At the GGA-PBEsol level, potarite (PdHg) (space group P4/mmm) shows an E_f of -0.23 eV/atom. In experiments on it, the formation enthalpy is -11.3 kcal/mol.

At the GGA-PBE level, aluminum nitride (AlN) (space group F-43m) (under 3 GPa) shows an electron effective mass m* of 0.37 m_e.

According to revTPSS, cubic titanium carbide (under 6 GPa) (remark: without LO-TO splitting) has a highest Γ-point phonon frequency of 577 cm-1.

At the PBE+D3(BJ) level, Ga₅P₂As₃ (space group R3m) (+2.25% [11-20] uniaxial strain) shows an electron effective mass m* of 0.06 m_e.

At the GGA-PBEsol level, HfTi2VO8 (space group Cmmm) shows a maximum site-projected spin moment of 0.686 μ_B.

According to GGA-PBEsol, nickeline (nickel arsenide) (space group P6₃/mmc) has a density of states within about 0.2 eV of the Fermi energy of 0.562 states/eV per atom and an average electron speed at the Fermi level of 5.439 10⁵ m/s.

At the revPBE level, WMoGeSi3 (space group Cm) (+3% biaxial strain in the (001) plane) shows a density of states within about 0.2 eV of the Fermi energy of 0.164 states/eV per atom.

According to Tersoff (force field), GeSi₁₃ (space group R3m) ((0001) in-plane biaxial strain of -2%) has a V/N of 19.6 Å^3/atom.

According to GGA-PBE, zinc manganite (ZnMn₂O₄) (space group I4₁/amd) (remark: not the ground state) has a maximum site-projected spin moment of 3.827 μ_B.

At the PBE+D3(BJ) level, Cs₂Na₂OBr₂ (space group I4/mmm) shows an E_f of -1.46 eV/atom.

According to r2SCAN meta-GGA, wurtzite gallium nitride (space group P6₃mc) (remark: without LO-TO splitting) has a highest Γ-point phonon frequency of 697 cm-1. In the lab, it shows a highest zone-centre phonon of 692 cm⁻¹ (300 K, inelastic x-ray scattering).

According to HSE06@PBE, InGaTe₂ (indium gallium telluride) (space group R3m) has a theoretical bandgap energy of 0.58 eV.

At the GGA-PBEsol level, CrMoN2 (space group R-3m) (remark: not the ground state) shows a unit cell dimension a of 2.926 angstrom, a lattice constant c of 14.96 angstrom, a theoretical density of 7.902 g/cm3 and a nearest-neighbor distance averaged over all atoms of 2.070 angstrom.

At the MACE-MPA-0 (machine-learned potential) level, an isolated sheet of Bi₄Sb₂S₉ shows an E_f of -0.32 eV/atom.

At the GGA-PBEsol level, HfTaFe₄ intermetallic (space group P6₃mc) shows a density of states within about 0.4 eV of the Fermi energy of 1.089 states/eV per atom, a DOS spin polarization near EF of -9.43 % and a maximum site-projected spin moment of 1.646 μ_B.

At the PET-OMAD-S (machine-learned potential) level, In₆P₅Sb (space group Cm) (remark: without LO-TO splitting) shows a highest Γ-point phonon frequency of 322 cm-1.

According to GGA-PBEsol, In₆Se₇ (indium selenide) (space group P2₁/m) (under 1 GPa) has a V/N of 24.6 Å^3/atom. In experiments on In6Se7 (P21) at ambient pressure, the volume is 25.55 Å³/atom (diffraction).

At the MEAM (force field) level, silicon carbide (SiC) (space group Imm2) (remark: doubtful: it relaxed to a cell whose proportions differ from the given one's by over 8%) shows a V/N of 10.6 Å^3/atom. As measured, SiC (24-layer polytype, R3m) has a volume of 10.37 Å³/atom (diffraction).

According to GGA-PBE, HfNbC₂ (hafnium niobium carbide) (space group P4/mmm) (remark: without LO-TO splitting) has a highest Γ-point phonon frequency of 609 cm-1.

At the GGA-PBE level, τ-boride Zr₂Co₂₁B₆ shows a theoretical bandgap energy of 0.00 eV.

According to MACE-MPA-0 (machine-learned potential), Na₃LiBr₄ (sodium lithium bromide) (space group P-43m) has a bulk modulus of 15 GPa.

At the GGA-PBE level, Hf3SiO8 (space group Immm) (+1.6% uniaxial strain along [010]) shows a V/N of 11.6 Å^3/atom.

At the rev-vdW-DF2 level, AlB2-type titanium diboride (space group P6/mmm) shows an E_f of -1.09 eV/atom. Experimentally, it has a formation enthalpy of -77.4 kcal/mol (298 K, oxygen bomb calorimetry).

At the PW91 level, beta-MnO2 (space group P42/mnm) (remark: not the ground state) shows a total magnetic moment per atom of 0.99 μ_B/atom.